With r2SCAN, we obtain for cubic ZrCoAs (F-43m) (remark: without LO-TO splitting) a highest zone-center phonon frequency of 253 cm⁻¹.
With PBEsol, we obtain for tetragonal TiNbZn2 (P4/mmm) (+1% uniaxial strain along [100]) a volume of 15.2 Å³ per atom.
With r2SCAN, we obtain for SnPb3C2Ge2 (Pmm2) (remark: without LO-TO splitting) a highest zone-center phonon frequency of 462 cm⁻¹.
With r2SCAN, we obtain for RbAuS2 (P4/mbm) a lowest optical phonon at the zone centre (negative if imaginary) of 28.49 cm⁻¹, a mean lattice thermal conductivity at 300 K of 4.136 W/(m K), a lattice thermal conductivity across the c axis at 300 K of 1.029 W/(m K), a lattice thermal conductivity along the c axis at 300 K of 10.35 W/(m K) and a mean lattice thermal conductivity at 300 K with a single isotope of each element of 4.177 W/(m K).
With PET-MAD-S 1.6 (machine-learned potential), we obtain for tetragonal ScAuGaAl4 (P4/mmm) (remark: without LO-TO splitting) a highest zone-center phonon frequency of 335 cm⁻¹.
With BLYP, we obtain for rhombohedral ZrNb4 (R-3m) a density of states within about 0.2 eV of the Fermi level of 1.650 states/eV per atom.
With MACE-MPA-0 (machine-learned potential), we obtain for cubic CuO (F-43m) (+1.2% uniaxial strain along [110]) a lowest optical phonon at the zone centre (negative if imaginary) of 283.2 cm⁻¹.
Calculations on hexagonal Nb4Al3 (P6/mmm) with TM yield a volume of 16.6 Å³ per atom.
Calculations on Ca3SnTe4 (I-42m) with PBEsol yield a formation energy of -0.99 eV per atom.
With r2SCAN, we obtain for orthorhombic KAl2F7 (Cmmm) (remark: without LO-TO splitting) a highest zone-center phonon frequency of 637 cm⁻¹.
With SevenNet-l3i5 (machine-learned potential), we obtain for β-Sn (I41/amd) (+1% uniaxial strain along [100]) a volume of 28.5 Å³ per atom. Experimentally, unstrained Sn (I41/amd) has a volume of 27.06 Å³/atom (298 K, diffraction).
With PBEsol, we obtain for tetragonal LaCuAu2 (I4/mmm) a lowest optical phonon at the zone centre (negative if imaginary) of 54.60 cm⁻¹.
Calculations on tetragonal Ni5PTe2 (I4/mmm) with HSE06 (remark: doubtful: it includes the strain energy of another functional's geometry) yield a formation energy of -0.29 eV per atom.
With r2SCAN+SOC, we obtain for hexagonal Ag3Rh (P63/mmc) a volume of 16.3 Å³ per atom.
Calculations on rhombohedral In4GaPSb4 (R3m) with SevenNet-l3i5 (machine-learned potential) yield a formation energy of -0.08 eV per atom.
Calculations on hexagonal TiRh2 (P63/mmc) with HSE06 yield a density of states within about 0.2 eV of the Fermi level of 0.432 states/eV per atom.
With rMS-RPBEl, we obtain for tetragonal ordered Cs0.5Rb1.5Se (P-4m2) a calculated smallest direct gap of 2.373 eV.
Calculations on MnV3P2 (I4mm) with LDA yield a net magnetic moment of 0.51 μB per atom.
Calculations on monoclinic Ba2Ag5BiSe3S3 (Cm) with BEEF-vdW yield a hole mass (harmonic mean over directions) of 1.055 m_e and an energy of mixing from Ba2Ag5BiS6 and Ba2Ag5BiSe6 in the C2/m structure of 7.34 meV/atom.
Calculations on monoclinic Na2LaSbTe4 (P2/m) with PET-OMat-S (machine-learned potential) yield a lowest optical phonon at the zone centre (negative if imaginary) of 32.72 cm⁻¹.
With HSE06, we obtain for tetragonal Hf2Si (I4/mcm) (+2.4% biaxial strain in the (001) plane, other dimensions held) a lowest optical phonon at the zone centre (negative if imaginary) of 94.94 cm⁻¹.
With GAM, we obtain for monoclinic GaAl3InBAs6 (Cm) a volume of 23.3 Å³ per atom.
With PBEsol, we obtain for cubic ScLaInSn (F-43m) a density of states within about 0.2 eV of the Fermi level of 1.020 states/eV per atom, a mean Fermi velocity of 3.206 10⁵ m/s, a Drude plasma energy (mean over directions) of 4.083 eV and a resistivity times mean free path, ρλ (mean over directions) of 14.98 10⁻¹⁶ Ω m².
With PET-OMat-S (machine-learned potential), we obtain for rhombohedral InGaAsSb (R3m) (remark: metallic, and in good metals electrons carry most of the heat; the lattice part leaves out scattering by electrons, so may be too high) a mean lattice thermal conductivity at 300 K of 5.881 W/(m K), a lattice thermal conductivity across the c axis at 300 K of 5.820 W/(m K), a lattice thermal conductivity along the c axis at 300 K of 6.002 W/(m K) and a mean lattice thermal conductivity at 300 K with a single isotope of each element of 5.906 W/(m K).
Calculations on orthorhombic Rh2CdIn3 (Fmmm) with r2SCAN yield a calculated band gap of 0.00 eV.
Calculations on zinc blende CdTe (F-43m) (+0.8% uniaxial strain along [110]) with LDA yield a calculated band gap of 0.55 eV. Measurements on unstrained CdTe (zinc blende, F-43m) find a band gap of 1.47 eV (298 K).
Calculations on orthorhombic MgZn2Ge3 (Cmmm) with OFR2 yield a volume of 17.1 Å³ per atom.
With PBEsol, we obtain for AuCu2Sn (P3m1) a formation energy of 0.21 eV per atom.
Calculations on rhombohedral CsZnCdBO3Cl2 (R3) with r2SCAN+D3(BJ) yield a formation energy of -1.97 eV per atom.
With HSE06, we obtain for rhombohedral Sc2YAl2N5 (R3m) a bulk modulus of 220 GPa.
With PBEsol, we obtain for monoclinic AgCuAl2S2Te2 (C2) a lowest optical phonon at the zone centre (negative if imaginary) of 30.30 cm⁻¹.
Calculations on tetragonal K2HgTe2 (I4/mmm) with HSE06 yield a density of 3.755 g/cm³, a mean distance to the nearest neighbour of 3.010 Å, a lattice constant a of 5.082 Å, a lattice constant c of 18.29 Å and a mean distance from the K site to its 5 nearest neighbours of 3.610 Å.